When a (001)-oriented film of AuCuIn (around 14 Å in thickness, indices relative to the ordered structure's axes) is calculated with HSE06, the work function is 4.25 eV.
We ran BEEF-vdW on the (001) surface of La3Ni3Ge2 (space group Cmcm) (7.9 Å film) (remark: doubtful: it includes the strain energy of another functional's geometry) and found that its surface energy is 1.13 J/m2.
In experiments on Rb2Cu2TiS4 (P42/mcm), the band gap is 2.19 eV (optical absorption). We ran r²SCAN on Rb₂Cu₂TiS₄ (space group P4₂/mcm, No. 132) and found that its computed widest gap near the Fermi level is 1.855 eV and its computed gap between filled and empty levels is 1.855 eV.
When a (100)-oriented film of Mg₂LaZn₂ (~9 Å thick, indexed on the ordered crystal's axes, outermost La replaced by Sc) is calculated with HSE06, the density of states within about 0.2 eV of the Fermi level is 0.530 states/eV per atom.
When GaAl₂As₃ (space group Pm, No. 6) is calculated with GFN1-xTB (tight binding), the shear modulus (Hill average) is 28.45 GPa, the Young's modulus (Hill average) is 74.23 GPa, the Poisson's ratio (Hill average) is 0.305 and the Vickers hardness (empirical estimate) is 4.296 GPa.
We ran HSE06 on the (100) surface of GdPt₂Si₂ (space group P4/nmm, No. 129) (6.3 Å slab) and found that its net moment is 1.50 μB/atom.
When the (112̄0) surface of SiSn (space group P6₃mc, No. 186) (film thickness: 4.2 Å, termination: H) is calculated with LDA, the electron affinity is 2.76 eV.
When a substitutional tantalum impurity at the tin site (Ta_{Sn}) in IrSn (space group P3̄m1, No. 164) (on 1 of 18 sublattice sites) is calculated with HSEsol, the density of states within about 0.4 eV of the Fermi level is 0.278 states/eV per atom.
When MnAl₁₂ (space group Im3̄, No. 204) is calculated with LDA, the density of states within about 0.4 eV of the Fermi level is 0.309 states/eV per atom.
We ran optPBE-vdW on the (110) surface of Co₂PtCu₂ (space group Immm, No. 71) (8.4 Å slab) and found that its net moment is 0.70 μB/atom.
When a neutral copper vacancy (V_{Cu}) (site 1 of 2) in Cu₃AlTe₄ (space group I4̄2m, No. 121) (pure-element reservoirs, 32-atom supercell) is calculated with GGA-PBEsol, the defect formation energy is 0.79 eV.
When a substitutional selenium impurity at the chlorine site (Se_{Cl}) in EuFCl (space group P4/nmm, No. 129) (on 1 of 8 sublattice sites) is calculated with GGA-PBEsol, the lattice constant a is 4.023 Å, the lattice constant c is 6.917 Å, the mean distance from the doped site to its 13 nearest neighbours is 3.238 Å and the change in volume per atom is 0.248 %.
When a substitutional gallium impurity at the lead site (Ga_{Pb}) in Rb₄PbBr₆ (space group R3̄c, No. 167) (on 1 of 4 sublattice sites) is calculated with HSE06, the substitution energy is 1.33 eV.
We ran OFR2 on neutral antisite sulfur on the molybdenum sublattice (S_{Mo}) (site 2 of 3) in TiMo₃S₅Se₃ (space group Cm, No. 8) (24 atoms/cell) and found that its density of states within about 0.4 eV of the Fermi level is 0.399 states/eV per atom.
When a substitutional tin impurity at the germanium site (Sn_{Ge}) in HfRh₆Ge₃P (space group P6̄m2, No. 187) (on 1 of 9 sublattice sites) is calculated with HSE06, the density of states within about 0.4 eV of the Fermi level is 0.323 states/eV per atom.
In the lab, Al0.25Ga0.25In0.5P (alloy, F-43m) shows a band gap of 2.25 eV (disordered alloy, at direct-indirect crossover composition). We ran TASK on In₂GaAlP₄ (space group Amm2, No. 38) and found that its computed widest gap near the Fermi level is 2.134 eV and its computed gap between filled and empty levels is 2.134 eV.
When a substitutional zinc impurity at the indium site (Zn_{In}) (site 4 of 4) in Ca₂LaIn₉ (space group P4/mmm, No. 123) (on 1 of 18 sublattice sites) is calculated with vdW-DF-C09 (remark: doubtful: it includes the strain energy of another functional's geometry), the substitution energy is 0.48 eV.
When a (100)-oriented film of HgTlCl (~9 Å thick, indexed on the ordered crystal's axes, outermost Cl replaced by I) is calculated with HSE06, the electron affinity is 3.90 eV.
When the (100) surface of FeCoPtNi (space group I4̄m2, No. 119) (7.3 Å slab) is calculated with GGA-PBEsol, the density of states within about 0.2 eV of the Fermi level is 1.067 states/eV per atom, the spin polarisation near the Fermi level is -57.22 % and the largest spin moment on one atom is 3.046 μB.
When a neutral native strontium interstitial (Srᵢ) in SrSnS₃ (space group Cmcm, No. 63) (30 atoms/cell) is calculated with rev-vdW-DF2, the computed gap between filled and empty levels is 0.000 eV.
We ran r²SCAN on a substitutional sulfur impurity at the selenium site (S_{Se}) in Cu₂HgSnSeTe₃ (space group Cm, No. 8) (on 1 of 4 sublattice sites) and found that its density of states within about 0.4 eV of the Fermi level is 0.127 states/eV per atom.
When Al₂Ga₃P₂As₃ (space group Cm, No. 8) is calculated with r²SCAN, the computed band gap is 1.65 eV.
When Ba₂HgPSb (space group P2₁/m, No. 11) is calculated with GGA-PBEsol, the lowest optical phonon at the zone centre (negative if imaginary) is 34.61 cm⁻¹.
We ran HSE06 on Cs2RbCr3Se6 (space group Cm) and found that its energy of formation is -1.04 eV/atom.